compound; space group; case; method; result; measured
Hf3S5Se; -; As substituting for S (site 1 of 2) in a sheet, 20% As; DFT (r2SCAN); "lattice constant a 6.293 Å; height between the outermost atoms 3.138 Å; mean distance from the doped site to its 3 nearest neighbours 2.698 Å; change in area per atom -1.389 %"; -
GaB4P5; Cm; Si_{B} (site 2 of 4), 1 out of 12; DFT (PBEsol); "lattice constant a 11.06 Å; lattice constant b 3.343 Å; lattice constant c 8.253 Å; mean distance from the doped site to its 4 nearest neighbours 2.212 Å; change in volume per atom 2.988 %"; -
ordered Hg0.5Zn0.5S; P3m1; -; DFT (PBE); "lattice constant a 4.022 Å; lattice constant c 6.686 Å; density 5.851 g/cm³; mean distance to the nearest neighbour 2.419 Å; shortest distance between two atoms 2.347 Å"; -
γ-indium monoselenide; -; -; PBE+D3(BJ); "lattice constant a 4.045 Å; lattice constant c 24.83 Å; density 5.486 g/cm³; mean distance to the nearest neighbour 2.662 Å; mean distance from Se to its 3 nearest neighbours 2.662 Å"; a = 4 Å (rhombohedral, X-ray diffraction), density 5.53 g/cm³ (rhombohedral)
InGa2N3; P3m1; Ge_{Ga} (site 3 of 4), 1 out of 12; DFT (PBEsol); "lattice constant a 3.293 Å; lattice constant c 16.30 Å; mean distance from the doped site to its 4 nearest neighbours 1.921 Å; change in volume per atom 0.491 %"; -
Ru2Si; Pnma; -; DFT (r2SCAN); "lattice constant a 5.264 Å; lattice constant b 4.006 Å; lattice constant c 7.389 Å; density 9.814 g/cm³; mean distance to the nearest neighbour 2.443 Å; shortest distance between two atoms 2.440 Å"; density 9.75 g/cm³ (orthorhombic)
Au2In3Sb; R3m; -; DFT (PBEsol); "lattice constant a 4.647 Å; lattice constant c 23.02 Å"; -
TaNb2N3; P-6m2; -; DFT (PBEsol); "lattice constant a 2.931 Å; lattice constant c 8.588 Å; density 10.62 g/cm³; mean distance to the nearest neighbour 2.213 Å; shortest distance between two atoms 2.211 Å"; -
In2Ga2AlAs5; R3m; -; DFT (PBE); "lattice constant a 4.186 Å; lattice constant c 51.42 Å; density 4.919 g/cm³; mean distance to the nearest neighbour 2.523 Å; shortest distance between two atoms 2.471 Å"; -
MnFeCo2Ni4; Pmm2; Cu_{Co} (next to 2 Co, 2 Fe, 2 Mn and 6 Ni), with 25% copper; DFT (PBEsol); "lattice constant a 3.502 Å; lattice constant b 3.474 Å; lattice constant c 7.064 Å; mean distance from the doped site to its 12 nearest neighbours 2.488 Å; change in volume per atom 0.633 %"; -
ordered InAs0.5P0.5; P3m1; -; DFT (r2SCAN); "lattice constant a 4.238 Å; lattice constant c 6.966 Å; density 5.143 g/cm³; mean distance to the nearest neighbour 2.583 Å; shortest distance between two atoms 2.566 Å"; -
LaRu3B2; P6/mmm; Cl substituting for B, 1 in 12; DFT (PBE); "lattice constant a 5.626 Å; lattice constant c 3.063 Å; mean distance from the doped site to its 6 nearest neighbours 2.356 Å; change in volume per atom 2.031 %"; -
InGaAl2P4; Pm; Sn_{In}, 1 out of 4; DFT (PBE); "lattice constant a 6.896 Å; lattice constant b 3.962 Å; lattice constant c 6.883 Å; mean distance from the doped site to its 4 nearest neighbours 2.558 Å; change in volume per atom 0.403 %"; -
PtPdSe4; P21/c; Cu_{Pd}, 1 out of 4; rev-vdW-DF2; "lattice constant a 5.856 Å; lattice constant b 5.949 Å; change in volume per atom -3.722 %"; -
Pb4SnSe5; R-3m; Sb substituting for Se (site 2 of 3), 1 in 20; DFT (PBEsol); "lattice constant a 4.288 Å; lattice constant c 52.77 Å; mean distance from the doped site to its 6 nearest neighbours 3.068 Å; change in volume per atom 0.165 %"; -
BaZnOS (barium zinc oxysulfide); Cmcm; -; DFT (r2SCAN); "lattice constant a 3.949 Å; lattice constant b 12.91 Å; lattice constant c 6.129 Å"; a = 3.962, b = 12.854, c = 6.117 Å (240 K, diffraction, on the paper's own axes)
PbCd2SeTe2; Cm; -; DFT (r2SCAN); "lattice constant a 16.50 Å; lattice constant b 4.559 Å; lattice constant c 11.21 Å; density 6.334 g/cm³; mean distance to the nearest neighbour 2.773 Å; β of the conventional cell 107.6 °"; -
delta-molybdenum mononitride; P63mc; B_{N} (site 2 of 2), 1 out of 16; DFT (PBE); "lattice constant a 5.762 Å; lattice constant c 5.676 Å; mean distance from the doped site to its 6 nearest neighbours 2.188 Å; change in volume per atom 0.611 %"; -
TaSiC2; P3m1; Al_{Si} (site 2 of 3), 1 out of 12; DFT (r2SCAN); "lattice constant a 3.225 Å; lattice constant c 16.35 Å; mean distance from the doped site to its 4 nearest neighbours 2.028 Å; change in volume per atom 0.600 %"; -
CuGaSeTe; I212121; P_{Se}, 1 out of 8; DFT (LDA); "lattice constant a 5.671 Å; lattice constant b 5.690 Å; lattice constant c 11.44 Å; mean distance from the doped site to its 4 nearest neighbours 2.258 Å; change in volume per atom -1.017 %"; -
Mo4S3Se2Te3; Cm; P substituting for Se (site 1 of 2), 12.5% P; PBE+D3(BJ); "lattice constant a 26.08 Å; lattice constant b 3.315 Å; lattice constant c 5.688 Å; mean distance from the doped site to its 3 nearest neighbours 2.445 Å; change in volume per atom -1.359 %"; -
C3Si; P-4m2; biaxially strained by +1% in the (001) plane; DFT (PBEsol); "lattice constant a 2.810 Å; lattice constant c 4.083 Å"; -
cubic gallium nitride; -; Sn_{Ga}, 1 out of 16; DFT (PBEsol); "lattice constant a 4.541 Å; mean distance from the doped site to its 4 nearest neighbours 2.083 Å; change in volume per atom 2.908 %"; -
SnSi4C2Ge3; Cm; -; DFT (r2SCAN); "lattice constant a 12.22 Å; lattice constant b 3.660 Å; lattice constant c 9.004 Å"; -
LiBiO3 (lithium bismuthate); R-3c; -; DFT (PBE); "lattice constant a 5.452 Å; lattice constant c 14.45 Å; density 7.066 g/cm³; mean distance to the nearest neighbour 1.967 Å; mean distance from Li to its 3 nearest neighbours 1.924 Å"; -
Pt3SSe5; -; Sb substituting for S in a sheet, 1 in 4; DFT (PBEsol); "lattice constant a 6.377 Å; height between the outermost atoms 2.960 Å; mean distance from the doped site to its 3 nearest neighbours 2.648 Å; change in area per atom 0.591 %"; -
Zn2SSe; P-4m2; under -0.8% of biaxial strain in the (001) plane; DFT (PBEsol); "lattice constant a 3.857 Å; lattice constant c 5.550 Å"; -
Ga3Sc2AlN6; P31m; -; DFT (PBEsol); "lattice constant a 5.708 Å; lattice constant c 5.145 Å; density 4.690 g/cm³; mean distance to the nearest neighbour 1.943 Å; shortest distance between two atoms 1.868 Å"; -
GaAlPSb; -; (11-20)-oriented slab, approximately 8 Å thick, indexed in the unit cell of the ordered structure; DFT (PBE); "lattice constant a 6.847 Å; lattice constant b 7.175 Å; mean distance to the nearest neighbour 2.436 Å; height between the outermost atoms 7.307 Å"; -
ordered Sn0.2Si0.8C; P3m1; -; DFT (PBE); "lattice constant a 3.194 Å; lattice constant c 13.14 Å"; -
CsKHCl; P4mm; Se_{Cl}, 1 out of 8; DFT (PBEsol); "lattice constant a 4.369 Å; lattice constant c 6.827 Å; mean distance from the doped site to its 6 nearest neighbours 3.231 Å; change in volume per atom 0.075 %"; -
MgZnO2; R3m; N substituting for O (next to 3 Mg and 1 Zn), under +3% of biaxial strain in the (0001) plane ({111} on the underlying cubic axes), 1 in 14; DFT (PBE); "lattice constant a 3.369 Å; lattice constant c 15.56 Å; mean distance from the doped site to its 4 nearest neighbours 2.061 Å; change in volume per atom -0.064 %"; -